Simulation summary

Calculations on SnBePAs (No. 24) with MGGAC yield a calculated band gap E$_{g}$ of 1.5 eV.

Calculations on WTaSe$_{2}$Te$_{2}$ (No. 156) (+1% (0001) biaxial strain, out-of-plane dimension fixed) with r2SCAN yield a calculated band gap E$_{g}$ of 0.0 eV.

With LDA, we obtain for PdTeO4 (C2/c) a calculated band gap E$_{g}$ of 0.8 eV.

With AM05, we obtain for Sc3Ir3Rh3AlGa2 (Imm2) a calculated band gap E$_{g}$ of 0.0 eV.

Calculations on Cs$_{4}$H$_{4}$TeS$_{3}$ (No. 8) (keeping the Rb$_{4}$H$_{4}$TeS$_{3}$ lattice) with DD-PBE0 yield a calculated band gap E$_{g}$ of 2.9 eV.

Calculations on MgSiO3 (R32) with DD-RSH-CAM yield a calculated band gap E$_{g}$ of 9.3 eV. Measurements on MgSiO3 (enstatite, Pbca) find a band gap of 8.8 eV (300 K, normal-incidence specular reflectance).

With HSE06, we obtain for Ga$_{7}$N$_{2}$P$_{2}$As$_{3}$ (No. 160) (under biaxial strain of +1.5% in the (0001) plane) a calculated band gap E$_{g}$ of 0.0 eV.

Calculations on In$_{2}$ZnSiN$_{4}$ (No. 121) (keeping the ZnIn$_{2}$GeN$_{4}$ lattice) with PBE0 yield a calculated band gap E$_{g}$ of 2.6 eV.

With DD-r2SCANH+SOC, we obtain for BaSr3H4N4 (Imm2) a calculated band gap E$_{g}$ of 3.2 eV.

Calculations on Mg$_{2}$BaAs$_{2}$ (No. 12) with HSE06 yield a calculated band gap E$_{g}$ of 1.7 eV.

Calculations on Al$_{7}$Ir (No. 65) with r2SCAN yield a calculated band gap E$_{g}$ of 0.0 eV.

Calculations on wurtzite CdTe (P63mc) with HSE06 yield a calculated band gap E$_{g}$ of 1.6 eV. Measurements on CdTe (wurtzite, P63mc) find a band gap of 1.53 eV (nanostructure, micro-photoluminescence).